Calculated properties

At the PBE level, trirutile-type Al2TeO6 shows a volume per atom of 10 Å³ per atom.

At the r2SCAN+rVV10 level, Ba2AgBSe4 (Fddd) shows a volume per atom of 27 Å³ per atom.

At the r2SCAN+U level, calcium iron molybdenum oxide (Ca2FeMoO6) (P2_1/c) shows a volume per atom of 12 Å³ per atom. Experiment gives it a volume of 11.52 Å³/atom (diffraction).

According to r2SCAN+rVV10, lithium strontium silver telluride (LiSrAgTe2) (Pnma) has a volume per atom of 28 Å³ per atom.

According to r2SCAN, magnesium beryllium antimonide (MgBe2Sb2) (P-3m1) has a volume per atom of 20 Å³ per atom.

According to r2SCAN+rVV10, KVHCl2 (Cmcm) has a volume per atom of 20 Å³ per atom.

According to HSEsol, TlCdF3 (Pm-3m) has a volume per atom of 17 Å³ per atom.

At the r2SCAN level, TiNiSi-type LaPdSn shows a volume per atom of 25 Å³ per atom.

At the r2SCAN+U level, sodium manganese palladium oxide (NaMn2Pd4O12) (P2/m) shows a volume per atom of 14 Å³ per atom.

At the r2SCAN+rVV10 level, palladium tin fluoride (PdSnF8) (Imm2) shows a volume per atom of 13 Å³ per atom.

At the r2SCAN+rVV10 level, potassium chromium bromide (K2CrBr4) (P-1) shows a volume per atom of 30 Å³ per atom.

According to PBEsol, intermetallic ScRh2Pb (Fm-3m) has a volume per atom of 17 Å³ per atom.

At the r2SCAN+D4 level, arsenic trifluoride (P2_13) shows a volume per atom of 18 Å³ per atom.

At the r2SCAN+rVV10 level, KSbF4 (P4/nmm) shows a volume per atom of 18 Å³ per atom. Measurements on KSbF4 (Pmmn) find a volume of 17.86 Å³/atom (diffraction).

At the PBE level, intermetallic YMn4Fe4Ga4 (I4/mmm) shows a volume per atom of 14 Å³ per atom.

At the r2SCAN+rVV10 level, thallium molybdenum chloride (Tl3Mo2Cl9) (R3m) shows a volume per atom of 25 Å³ per atom.

According to r2SCAN+U, beryllium cobalt fluoride (BeCoF6) (R-3) has a volume per atom of 9 Å³ per atom.

At the r2SCAN+rVV10 level, rubidium potassium telluride (Rb5K2Te3) (I4/mmm) shows a volume per atom of 53 Å³ per atom.

According to r2SCAN+U, BeMnSiO4 (I-4) has a volume per atom of 11 Å³ per atom.

At the r2SCAN+rVV10 level, Hg3CrSe2F6 (P-3m1) shows a volume per atom of 18 Å³ per atom.

According to r2SCAN, zirconium cobalt boride (Zr3Co5B2) (P4/mbm) has a volume per atom of 12 Å³ per atom.

According to r2SCAN, LuPdP (P-62m) has a volume per atom of 17 Å³ per atom.

According to r2SCAN+U, KFePO4 (P-1) has a volume per atom of 14 Å³ per atom.

At the r2SCAN level, HgSiO3 (Pnma) shows a volume per atom of 14 Å³ per atom.